{"compound": "CuGa2LiSe4", "space_group": "I-42m", "method": "DD-RSH-CAM", "computed widest gap near the Fermi level [eV]": 2.075, "computed gap between filled and empty levels [eV]": 2.075}
{"compound": "Zn3STe2", "space_group": "C222", "method": "DSH", "computed widest gap near the Fermi level [eV]": 1.306, "computed gap between filled and empty levels [eV]": 1.306}
{"compound": "Ga2In3N5", "space_group": "Cm", "method": "HSE12s", "computed widest gap near the Fermi level [eV]": 1.118, "computed gap between filled and empty levels [eV]": 1.118}
{"compound": "rock-salt MgSe", "space_group": "Fm-3m", "system": "Cr substituting for Mg, 1 in 16", "experiment": "undoped MgSe (zinc blende, F-43m): band gap 4.05 eV (300 K)", "method": "HSEsol", "remark": "doubtful: the run may have ended in a false, metastable or unconverged electronic or spin state", "computed widest gap near the Fermi level [eV]": 1.226, "computed gap between filled and empty levels [eV]": 0.480}
{"compound": "In2SeTe", "system": "isolated sheet", "method": "DFT-HSE06", "computed widest gap near the Fermi level [eV]": 1.951, "computed gap between filled and empty levels [eV]": 1.951}
{"compound": "CdGeSe4Tl2", "space_group": "I-42m", "experiment": "band gap 1.52 eV (polycrystal, 300 K, optical absorption)", "method": "OFR2", "computed widest gap near the Fermi level [eV]": 0.865, "computed gap between filled and empty levels [eV]": 0.865}
{"compound": "CdHg3MgS5", "space_group": "R3m", "method": "DFT-HSE06", "computed widest gap near the Fermi level [eV]": 1.109, "computed gap between filled and empty levels [eV]": 1.109}
{"compound": "Si7CGe6", "space_group": "R3", "system": "B substituting for Si (site 3 of 3), 1 in 14", "method": "DFT-PBEsol", "computed widest gap near the Fermi level [eV]": 0.425, "computed gap between filled and empty levels [eV]": 0.000}
{"compound": "orthorhombic CaO3Ti", "system": "substitutional Mg on the Ca site, substituted fraction x = 1/8", "experiment": "undoped CaO3Ti (perovskite, Pnma): band gap 3.56 eV", "method": "DFT-HSE06", "computed widest gap near the Fermi level [eV]": 4.018, "computed gap between filled and empty levels [eV]": 4.018}
{"compound": "β′-MoO3", "space_group": "P21/c", "system": "Zr substituting for Mo (site 2 of 2), 1 in 8", "experiment": "undoped MoO3 (orthorhombic alpha-MoO3, Pnma): band gap 3.2 eV", "method": "HISS", "remark": "doubtful", "computed widest gap near the Fermi level [eV]": 2.750}
{"compound": "laurionite-type HIOPb", "system": "substitutional Sb on the Pb site, Sb doping level: 25%", "method": "RS-DDH", "computed widest gap near the Fermi level [eV]": 1.504, "computed gap between filled and empty levels [eV]": 1.504, "net spin moment of the cell [μB]": 1, "largest spin moment on one atom [μB]": 0.185}
{"compound": "orthorhombic N2SiZn", "method": "HISS", "computed widest gap near the Fermi level [eV]": 5.751, "computed gap between filled and empty levels [eV]": 5.751}